Calculated properties

Calculations on a 2D slab of GaInS2 with PBE+D3(BJ) (remark: doubtful) yield an ionisation energy of 6.25 eV.
With PET-OMat-S (machine-learned potential), we obtain for Fe4MnNb (space group P-6m2, #187) a V/N of 12.4 Å^3/atom.
With AM05, we obtain for In2AlGaP3As (space group Amm2) a calculated Eg^dir of 0.704 eV.
Calculations on HfSn3Se8 (space group Cmmm) (at 1.5 GPa) with PET-MAD-S 1.6 (machine-learned potential) yield a V/N of 25.0 Å^3/atom.
With r2SCAN meta-GGA, we obtain for Ni3Lu2Si5 (space group Ibam, #72) (+2% uniaxial strain along [010]) an electronic density of states near the Fermi level (within about 0.4 eV) of 0.257 states/eV per atom.
With r2SCAN meta-GGA, we obtain for SnNiC (space group F-43m, #216) (remark: without LO-TO splitting) an ω_max(Γ) of 249 1/cm.
With DFT (PBEsol), we obtain for Sc3Ga2AlN6 (space group Cm) (on the lattice of In3Ga2AlN6) an electron band mass of 0.30 m_0.
Calculations on B2Te5 (space group I4/m, #87) with DFT (PBE) yield a θD from the mean sound velocity of 195.0 K.
Calculations on Ni2BaP2O8 (space group R-3, #148) with DFT (PBEsol) yield an a of 4.768 Å, a unit-cell edge length c of 23.24 Å, a crystal density of 4.842 g cm⁻³ and an average nearest-neighbour interatomic distance of 1.724 Å. Measurements on it find a = 4.81, c = 23.22 Å (4.2 K).
With DFT (PBE), we obtain for PdVHo (space group P-62m, #189) a formation energy per atom of -0.25 eV per atom.
With r2SCAN+SOC, we obtain for Ta3Ti2N5 (space group R-3m, #166) (at 20 GPa) an electronic density of states near the Fermi level (within about 0.2 eV) of 0.404 states/eV per atom.
With GFN1-xTB (tight binding), we obtain for SnSi3Ge4 (space group P-4m2, #115) (+1.6% uniaxial strain along [001], other dimensions held) (remark: without LO-TO splitting) an ω_max(Γ) of 332 1/cm.
With DFT (PBEsol), we obtain for MoTaC2 (space group R-3m, #166) (+3.6% biaxial strain in the (10-10) plane) a unit-cell edge length c of 15.69 Å, a crystal density of 11.32 g cm⁻³, an average nearest-neighbour interatomic distance of 2.198 Å, a shortest Ta–neighbor distance in the first coordination shell of 2.198 Å, a distance from tantalum to the furthest atom in its first coordination sphere of 2.244 Å and a strain along the (10-10) plane normal of -2.533 %.
Calculations on potassium lutetium sulfide (KLuS2) (space group R-3m, #166) (+3% biaxial strain in the (10-10) plane) with DFT (PBEsol) (remark: without LO-TO splitting) yield an ω_max(Γ) of 272 1/cm. In the lab, unstrained KLuS2 (R-3m) shows a highest zone-centre phonon of 287 cm⁻¹ (single crystal, 300 K, Raman).
With GFN1-xTB (tight binding), we obtain for Mo2SSe3 (space group P3m1, #156) (+3% shear strain between [1-100] and [11-20]) an orientationally averaged effective hole mass (harmonic average) of 1.259 m_0, a strain energy of 2.716 meV atom⁻¹ and a stress in shear of 1.478 GPa.
With DFT (PBE), we obtain for CoTi5Sb2 (space group I4/mcm, #140) (-1.5% biaxial strain in the (100) plane) an electronic density of states near the Fermi level (within about 0.4 eV) of 1.249 states/eV per atom, a strain energy of 4.994 meV atom⁻¹ and a mean in-plane normal stress in the tension-positive convention of -3.273 GPa.
Calculations on L10 NiPt (space group P4/mmm) (spins ferromagnetic) with DFT (PBEsol) yield a formation energy per atom of -0.09 eV per atom. Experiment gives Pt0.5Ni0.5 (alloy, Fm-3m) a formation enthalpy of -0.09601 eV/atom (298 K, solid solution, from solid Pt and Ni).
Calculations on SnZn2GeO6 (space group R3, #146) with DFT-LDA yield an a of 5.121 Å, a unit-cell edge length c of 13.68 Å, a crystal density of 6.705 g cm⁻³ and an average nearest-neighbour interatomic distance of 1.935 Å.
With DFT (PBEsol), we obtain for a 2D slab of BiAsSeTe2 a calculated Eg^dir of 0.856 eV.
With DFT (PBE), we obtain for Zn3HgS4 (space group P3m1, #156) (+0.75% biaxial strain in the (0001) plane) (remark: doubtful) a static k value of 12.1.
With r2SCAN meta-GGA, we obtain for MoTiN2 (space group P63/mmc, #194) (at 8 GPa) a calculated energy band gap of 0.00 eV.
With DFT (PBEsol), we obtain for CuNiMn2Sb2 (space group R3m, #160) a magnetization M of 1.42 μB per atom.
Calculations on VSSe (space group P3m1) (-1% biaxial strain in the (0001) plane) with PBE+D3(BJ) yield an a of 3.179 Å, a unit-cell edge length c of 24.09 Å, a crystal density of 5.101 g cm⁻³, an average nearest-neighbour interatomic distance of 2.389 Å, a shortest S–neighbor distance in the first coordination shell of 2.321 Å and a distance from sulfur to the furthest atom in its first coordination sphere of 2.351 Å.
Calculations on cubic tungstic oxide (+1% biaxial strain in the (001) plane) with DFT (PBE) yield a crystal density of 6.705 g cm⁻³, an average nearest-neighbour interatomic distance of 1.925 Å, a shortest W–neighbor distance in the first coordination shell of 1.914 Å, a distance from tungsten to the furthest atom in its first coordination sphere of 1.936 Å and a strain along the (001) plane normal of -0.143 %. Experimentally, unstrained WO3 (P21/c) has a density of 7.16 g/cm³ (specific gravity).
With PET-OMat-S (machine-learned potential), we obtain for 3R-cuprous chromite (remark: not the ground state) a V/N of 11.5 Å^3/atom. As measured, it has a volume of 10.91 Å³/atom (diffraction).
With DFT (PBE), we obtain for TlGaSeTe (space group Fmmm) (+2% uniaxial strain along [100]) an a of 6.875 Å, a lattice parameter b of 11.79 Å, a unit-cell edge length c of 12.02 Å, a crystal density of 6.556 g cm⁻³, an average nearest-neighbour interatomic distance of 2.774 Å and a shortest Tl–neighbor distance in the first coordination shell of 3.438 Å.
Calculations on Zn3Sn2O5 (space group R3m, #160) with DFT (PBEsol) yield a calculated Eg^dir of 0.684 eV.
With PBE0@PBE, we obtain for willemite-II silicon nitride (space group I-43d, #220) a calculated Eg^dir of 6.382 eV. In the lab, Si3N4 (γ, spinel, Fd-3m) shows a band gap of 5.05 eV.
Calculations on low-temperature monoclinic barium bismuthate (space group P21/c, #14) with r2SCAN meta-GGA yield a formation energy per atom of -2.03 eV per atom.
Calculations on Zn6CaO7 (space group Imm2, #44) with DFT-LDA yield an electron band mass of 0.22 m_0.
With DFT (PBEsol), we obtain for Al2AsSb (space group R3m, #160) a calculated Eg^dir of 0.412 eV.
With RPBE, we obtain for SnGe (space group P63mc, #186) a V/N of 30.8 Å^3/atom.